Task: estimate the r2SCAN+U result for orthorhombic Bi1 Ni2 O6 P1 (#63).
Answer: maximum atomic magnetic moment μ$_{max}$ 1.69 μ_B, spontaneous magnetization 0.00 T and lowest energy among non-FM spin configurations, referenced to FM -12 meV per magnetic atom

Q: What does hybrid DFT (HSE06) give for Cd4SeS3 (I-42m)?
A: The theoretical minimum direct band gap is 1.93 eV and the theoretical SOC-corrected band gap is 1.87 eV.

Task: estimate the DFT (r2SCAN) result for HgTe (Pmma).
Answer: magnetization M 0.00 μB per atom

Q: What does HSE06+D3 give for monoclinic C18 Ge1 Si17 (#8)?
A: The theoretical band gap is 3.21 eV.

Q: What does r2SCAN+rVV10 give for orthorhombic SnTe (tin telluride) (#62)?
A: The calculated density is 6.31 g/cm³, the signed distance to the hull of all other phases (positive above) is 14 meV atom⁻¹ and the cohesive energy is 3.22 eV per atom.
When SnTe (Fm-3m) is measured, the density is 6.452 g/cm³ (300 K) and the cohesive energy is 568 kJ/mol (heats of formation).

Task: estimate the DFT (r2SCAN) result for tetragonal ordered Hf$_{0.5}$Zr$_{0.5}$CoAl$_{4}$Sb$_{2}$ (#139).
Answer: calculated density 5.61 g/cm³, signed distance to the hull of all other phases (positive above) 354 meV atom⁻¹, cohesive energy 3.87 eV per atom and density of states at the Fermi level 0.17 per eV per atom

Task: estimate the r2SCAN+rVV10 result for orthorhombic As2 In1 Rh5 (#55).
Answer: shear modulus 43 GPa and E-modulus 117 GPa

Task: estimate the DFT (r2SCAN) result for monoclinic Ga20 O39 Sn5 Te1 (20$\bar{1}$) (#8).
Answer: specific surface energy 0.84 J m-2

Q: What does DFT (r2SCAN) give for the (20-1) surface of Hf5Ta3N12 (Pm)?
A: The specific surface energy is 1.45 J m-2.

Q: What does hybrid DFT (HSE06) give for orthorhombic Ba3 Ge1 S4 (#31)?
A: The magnetization M is 0.00 μB per atom.

Q: What does DFT (r2SCAN) give for the (001) surface of SrCaSi (Pnma)?
A: The non-dissociative CH$_{4}$ adsorption energy with the r2SCAN functional is -0.13 eV.

Q: What does hybrid DFT (HSE06) give for monoclinic Ge1 O3 Tl2 (#15)?
A: The theoretical band gap is 2.64 eV.

Q: What does hybrid DFT (HSE06) give for monoclinic ordered W$_{0.5}$Mo$_{0.5}$Te$_{0.5}$Se$_{1.5}$ (#6)?
A: The mean atomic volume is 24.1 Å3/atom.

Q: What does r2SCAN+rVV10 give for trigonal La2 Se5 Sr2 (#164)?
A: The shear modulus is 14 GPa and the E-modulus is 36 GPa.

Q: What does DFT (r2SCAN) give for rhombohedral Ba2 Mg17 (#166)?
A: The minimum anti-site pair energy is 1.45 eV.

Q: What does the study of doping limits (r2SCAN, against HSE06's band edges) give for orthorhombic As5 Ga2 In4 Sb1 (#25)?
A: The n-type Fermi-level limit below E$_{C}$ is -0.92 eV.

Q: What does DFT (r2SCAN) give for tetragonal C2 Pb1 Si1 (#115)?
A: The mean atomic volume is 13.8 Å3/atom.

Task: estimate the r2SCAN+rVV10 result for orthorhombic Ac3 P2 Sb1 (#71).
Answer: mean atomic volume 33.6 Å3/atom

Q: What does DFT (r2SCAN) give for Er6Cu2Al (Immm)?
A: The calculated density is 8.68 g/cm³, the signed distance to the hull of all other phases (positive above) is 9 meV atom⁻¹ and the density of states at the Fermi level is 0.70 per eV per atom.

Task: estimate the r2SCAN+rVV10 result for Cs2NdDySe2S2 (Pm).
Answer: shear modulus 25 GPa and E-modulus 63 GPa

Task: estimate the r2SCAN+D4 result for monoclinic O20 S3 Te6 (#6).
Answer: formation energy -1.21 eV per atom

Task: estimate the DFT (r2SCAN) result for BaLaAlOsSiO3 (P4/nmm).
Answer: shear modulus 66 GPa and E-modulus 170 GPa

Task: estimate the DFT (r2SCAN) result for hexagonal Nb3 O6 Sc1 (#193) (remark: no self-trapped carrier was found).
Answer: self-trapping energy E$_{ST}$ for electrons 0.00 eV

Task: estimate the RPA on RPBE's orbitals, for r2SCAN's lowest face result for orthorhombic Ni2 Y1 Zr1 (#38).
Answer: γ$_{RPA}$ 1.46 J m-2

Q: What does DFT (r2SCAN) give for orthorhombic Rh1 Sr1 (#63)?
A: The mean atomic volume is 27.6 Å3/atom.

Q: What does DFT (r2SCAN) give for NaTi5O3 (P-3m1)?
A: The calculated density is 4.47 g/cm³, the signed distance to the hull of all other phases (positive above) is 31 meV atom⁻¹, the cohesive energy is 5.59 eV per atom and the density of states at the Fermi level is 0.27 per eV per atom.

Q: What does DFT (r2SCAN) give for orthorhombic B2 Fe1 Lu1 (#62)?
A: The theoretical band gap is 0.00 eV.

Task: estimate the DFT (r2SCAN) result for cubic Al1 Co2 Mo1 (#225).
Answer: mean atomic volume 12.6 Å3/atom

Task: estimate the HSE06+D3 result for orthorhombic RbAu (rubidium auride) (#63).
Answer: mean atomic volume 33.7 Å3/atom
Measurements on RbAu (Pm-3m) find a volume of 34.64 Å³/atom (diffraction).

Task: estimate the r2SCAN+rVV10, against HSE06's band edges result for P on S's site in Ag3Al5S9 (C2).
Answer: donor ionisation energy (E$_{C}$ − E$_{D}$) 2.48 eV, dopant acceptor ionization energy E$_{A}$ − E$_{V}$ 1.43 eV and deepest defect level measured from the nearest band edge 1.43 eV

Q: What does DFT (r2SCAN) give for hexagonal Sc2 Y1 (#191)?
A: The shear modulus is 33 GPa and the E-modulus is 81 GPa.

Q: What does DFT (r2SCAN) give for the (100) surface of Sc7C2O6 (Fm-3m)?
A: The specific surface energy is 1.20 J m-2.